DFT results

At the PBEsol level, CuAu5As [P4/mmm] shows a volume of 17.4 Å³/atom.

At the r2SCAN level, LaTh3Ru4 [P21/m] (no spin) shows a volume of 22.5 Å³/atom.

According to r2SCAN, SrReO4 [Ama2] has a volume of 13.6 Å³/atom.

At the r2SCAN level, CrRu12Ge10As [P3] shows a volume of 14.3 Å³/atom.

At the r2SCAN level, NiCr7N8 [P4/mmm] shows a volume of 8.8 Å³/atom.

At the r2SCAN level, CaGaAlSi [P3m1] shows a volume of 21.7 Å³/atom.

At the r2SCAN level, φ-AgIn2 [I4/mcm] shows a volume of 22.4 Å³/atom. As measured, it has a volume of 22.17 Å³/atom (diffraction).

At the r²SCAN+rVV10 level, NaNbSe2 [P6_3/mmc] shows a volume of 20.1 Å³/atom. As measured, NaNbSe2 (P63/mmc) has a volume of 20.10 Å³/atom (diffraction).

At the r2SCAN level, Tl2Ti2O5 [C2/m] shows a volume of 16.2 Å³/atom.

At the rev-vdW-DF2 level, TeS2 (tellurium disulfide) [P-3] shows a volume of 24.8 Å³/atom.

According to r2SCAN, BaMg3Mo6O16 [R-3m] has a volume of 13.2 Å³/atom.

According to r²SCAN+U+rVV10, NiNb2O6 [P42/mnm] has a volume of 11.2 Å³/atom. When NiNb2O6 (Pbcn) is measured, the volume is 11.16 Å³/atom (diffraction).

According to LDA, NaSc7HfTiN10 [R3m] has a volume of 11.0 Å³/atom.

According to r²SCANh, Be3MoN4 [Pmn21] has a volume of 8.8 Å³/atom.

According to r2SCAN, CsLi11Nb12O24 [P-3] has a volume of 10.6 Å³/atom.

According to r²SCAN+rVV10, Sr2CaGa2S5F2 [I-4m2] has a volume of 21.2 Å³/atom.

At the PBE0 level, Al16P8I13Br11 [P1] shows a volume of 31.0 Å³/atom.

At the r²SCAN+rVV10 level, Cs2Ba2SrO4 [P-3m1] shows a volume of 23.3 Å³/atom.

According to r²SCAN+rVV10, Sr7Pb2Ta2N6 [C2/c] has a volume of 25.4 Å³/atom.

At the vdW-DF-cx level, vacancy-ordered double perovskite rubidium hexaiodoplatinate shows a volume of 38.5 Å³/atom. Measurements on it find a volume of 39.20 Å³/atom (diffraction).

At the r²SCAN+rVV10 level, La24MnPdCu22Bi32 [I-4] shows a volume of 25.4 Å³/atom.

According to r2SCAN, CaMgSiS4 [Pnma] has a volume of 22.6 Å³/atom.

According to r2SCAN, Ti7WN8 [Fm-3m] has a volume of 9.5 Å³/atom.

At the r²SCAN+U level, FeHf(BO3)2 [P-1] shows a volume of 10.1 Å³/atom.